Computed values

We ran r2SCAN+rVV10 on SnZnO$_{2}$ (P4mm) and found that its directionally averaged hole effective mass (harmonic mean) is 1.583 m_0.

When HfPtSn (F-43m) is calculated with PET-OMat-S (machine-learned potential), the mean atomic volume is 21.6 A^3/atom. Measurements on HfPtSn (F-43m) find a volume of 20.94 Å³/atom (diffraction).